Calculated properties

With PBEsol, we obtain for La₄GeAsTe₂ (P2/m) (+1% isotropic strain within the (010) plane) a volume of 31 Å³ per atom.
Calculations on PrRbSe₂ (R3̄m) with CHGNet 0.3.0 (machine-learned potential) yield a volume of 34 Å³ per atom. As measured, it has a volume of 32.34 Å³/atom (153 K, diffraction).